{"compound": "CoPd5Si3", "space_group": "I-4m2, #119", "method": "BEEF-vdW", "calculated electronic band gap [eV]": 0.00}
{"compound": "magnesium aluminate (MgAl2O4)", "space_group": "R3m, #160", "system": "uniaxial [11-20] strain of -3.6%", "method": "DFT (r2SCAN)", "volume per atom [A^3/atom]": 9.3, "measured": "unstrained MgAl2O4 (Fd-3m): volume 9.42 Å³/atom (diffraction)"}
{"compound": "Ca5Ag4Al", "space_group": "P4/mmm, #123", "method": "DFT-PBEsol", "elastic stiffness coefficient c44 [GPa]": 28.55, "ν (Hill average)": 0.297, "polycrystalline longitudinal sound velocity [km/s]": 3.910, "transverse sound velocity vt of the polycrystalline aggregate [km/s]": 2.100, "Debye temperature from elastic constants [K]": 241.1}
{"compound": "In4Al2Sb3As3", "space_group": "P-4m2", "method": "DFT-PBEsol", "lowest ω_opt(Γ) (< 0 if imaginary) [1/cm]": 29.51}
{"compound": "VPd6In", "space_group": "P4/mmm, #123", "method": "rVV10", "density of states within about 0.2 eV of the Fermi energy [states/eV per atom]": 0.610, "spin polarisation in the vicinity of the Fermi level [%]": 46.68, "highest spin moment of any atom [μ_B]": 0.730}
{"compound": "La2Cr2CSi2", "space_group": "I4/mmm, #139", "system": "pressurized to 2 GPa", "method": "DFT-PBEsol", "volume per atom [A^3/atom]": 17.2}
{"compound": "Ca5Bi2O2", "space_group": "P4/mmm", "method": "DFT (LDA)", "calculated electronic band gap [eV]": 0.58}
{"compound": "WNb2S4Se2", "space_group": "P3m1, #156", "method": "BEEF-vdW", "volume per atom [A^3/atom]": 21.9}
{"compound": "Ag3Cu3Pt", "space_group": "Cmcm, #63", "method": "optPBE-vdW", "volume per atom [A^3/atom]": 15.2}
{"compound": "Hf4AlC2Te", "space_group": "P-6m2, #187", "method": "PET-OMat-S (machine-learned potential)", "volume per atom [A^3/atom]": 17.3}
{"compound": "C6Cl6", "space_group": "P21/c", "method": "r2SCAN+D3(BJ)-ATM", "remark": "doubtful", "directionally averaged hole effective mass (harmonic mean) [mₑ]": 3.082}
{"compound": "tetragonal CHN", "space_group": "I4mm", "method": "HSE06+D3", "lattice parameter c [Å]": 4.251, "theoretical density [g/cm³]": 1.079, "mean nearest-neighbor separation [Å]": 1.105, "measured": "c = 4.34 Å (tetragonal, 193 K)"}
{"compound": "Mg2RhAl", "space_group": "P63/mmc, #194", "method": "TPSS", "volume per atom [A^3/atom]": 17.6}
{"compound": "CoWSb2", "space_group": "P63/mmc", "method": "hybrid DFT (HSE06)", "bulk modulus [GPa]": 161}
{"compound": "Mg2Ga", "space_group": "P-62c", "system": "at 8 GPa", "method": "OFR2", "volume per atom [A^3/atom]": 17.0, "measured": "Mg2Ga (P-62c) at ambient pressure: volume 20.15 Å³/atom (diffraction)"}
{"compound": "Al4Ru5", "space_group": "I4/mmm", "method": "PET-OMat-S (machine-learned potential)", "bulk modulus [GPa]": 150}
{"compound": "PbClI", "space_group": "Pnma, #62", "method": "HSE06@PBE", "calculated Eg (direct) [eV]": 3.564}
{"compound": "FePdNi", "space_group": "P-6m2", "method": "AM05", "remark": "doubtful: it includes the strain energy of another functional's geometry", "enthalpy of formation [eV atom⁻¹]": 0.03}
{"compound": "InB3N2As2", "space_group": "Pmm2, #25", "method": "HSEsol", "calculated Eg (direct) [eV]": 0.496}
{"compound": "CsFeO6I", "space_group": "P312, #149", "system": "pressurized to 5 GPa", "method": "mBJ", "magnetization M [μ_B/atom]": 0.22}
{"compound": "Ni6CuAgGa4", "space_group": "I4/mmm, #139", "system": "ε_biax = +3% in the (100) plane", "method": "MS-B86bl", "density of states within about 0.4 eV of the Fermi energy [states/eV per atom]": 0.512}
{"compound": "L10 CoPt", "space_group": "P4/mmm", "system": "+1.12% shear strain between [100] and [001]", "method": "WC", "density of states within about 0.2 eV of the Fermi energy [states/eV per atom]": 1.105, "mean magnitude of the group velocity on the Fermi surface [10⁵ m/s]": 3.755, "spin polarisation in the vicinity of the Fermi level [%]": -64.73, "highest spin moment of any atom [μ_B]": 1.933, "ΔE vs. the undeformed cell [meV atom⁻¹]": 0.758, "shear stress σs [GPa]": 1.658, "measured": "CoPt (P4/mmm): ordered moment 1.7 μB (for Co, on a powder)"}
{"compound": "Pb4BeS4Te", "space_group": "I4/m, #87", "method": "MACE-MPA-0 (machine-learned potential)", "lowest ω_opt(Γ) (< 0 if imaginary) [1/cm]": -250.7}
{"compound": "Sc2ZrNiCu2Ga3", "space_group": "Cm, #8", "method": "HISS", "calculated electronic band gap [eV]": 0.00}